| crystal | space group | case | method | remark | result | experiment |
|---|---|---|---|---|---|---|
| monoclinic ordered PtSe$_{0.75}$S$_{1.25}$ | Pm | - | r2SCAN+D3(BJ) | - | formation energy -0.5 eV/atom | - |
| Al5NP4 | R3m | - | PET-OMAD-S+D3(BJ) (machine-learned potential) | - | elastic constant C44 38.25 GPa; Poisson's ratio (Hill average) 0.315; Vickers hardness (empirical estimate) 6.260 GPa; longitudinal speed of sound in a polycrystal 7.781 km/s; transverse speed of sound in a polycrystal 4.045 km/s; elastic Debye temperature 515.4 K | - |
| ZrAuF6 | P-1 | - | rVV10 | without LO-TO splitting | highest zone-center phonon 580 cm-1 | - |
| MoRh | R-3m | - | PET-OMAD-S (machine-learned potential) | - | formation energy 0.0 eV/atom | - |
| Mn3Co4Zn | R-3m | - | PBEsol+DMFT | - | largest lasting moment of a d shell in the paramagnet 3.340 μB; largest instantaneous moment of a d shell 3.546 μB | - |
| tetragonal RbKNaTaSe$_{4}$ | I-4 | - | r²SCAN | - | density 3.881 g/cm³; mean distance to the nearest neighbour 2.719 Å; lattice constant a 7.897 Å; lattice constant c 8.844 Å; mean distance from Na to its 4 nearest neighbours 2.861 Å; mean distance from K to its 4 nearest neighbours 3.208 Å | - |
| tetragonal intermetallic LuY$_{2}$Cu | P4/mmm | - | TM | - | volume 25 Å³/atom | - |
| SnSi3 | Pmn21 | - | GGA-PBEsol | doubtful: the gap is so narrow that the bands may be crossed or inverted | computed smallest direct gap 0.164 eV | - |
| monoclinic ordered P$_{2}$Se$_{0.25}$S$_{0.75}$ | Cm | - | rVV10 | - | shear modulus (Hill average) 23.20 GPa; Young's modulus (Hill average) 54.86 GPa; highest zone-centre vibration of the computed cell 455.1 cm⁻¹; energy of mixing from P2Se and P2S in the P21/m structure -0.076 meV/atom; Poisson's ratio (Hill average) 0.182 | - |
| BaNiSi2 | R3m | - | SevenNet-0 (machine-learned potential) | - | bulk modulus 68 GPa | - |
| trigonal intermetallic CaScCo$_{2}$Pb$_{2}$ | P-3m1 | - | PET-OMat-S (machine-learned potential) | - | elastic constant C44 33.24 GPa; Poisson's ratio (Hill average) 0.271; longitudinal speed of sound in a polycrystal 3.594 km/s; transverse speed of sound in a polycrystal 2.014 km/s; elastic Debye temperature 240.1 K | - |
| hexagonal tungsten tantalum titanium carbide (WTaTiC$_{3}$) | P-6 | - | HSE06 | - | formation energy -0.1 eV/atom | - |
| tetragonal cesium zinc chloride (Cs$_{2}$ZnCl$_{5}$) | P4/mmm | - | optB88-vdW | - | formation energy -1.7 eV/atom | - |
| tetragonal ordered PbSe$_{0.5}$Te$_{0.5}$ | P4/nmm | +1.6% biaxial strain parallel to (001) | HSE06 | - | computed band gap 0.9 eV | unstrained PbSe0.5Te0.5 (alloy, Fm-3m): band gap = 0.3 eV (300 K, optical gap) |
| trigonal niobium ruthenium carbide (NbRuC) | P3m1 | - | PET-MAD-S 1.6 (machine-learned potential) | - | shear modulus (Hill average) 56.21 GPa; Young's modulus (Hill average) 156.2 GPa; elastic constant C11 303.9 GPa; elastic constant C12 221.2 GPa; elastic constant C13 175.2 GPa; elastic constant C33 361.8 GPa | - |
| tetragonal intermetallic MoCo$_{2}$NiAl$_{2}$ | I4mm | - | LDA | doubtful: it includes the strain energy of another functional's geometry | formation energy -0.5 eV/atom | - |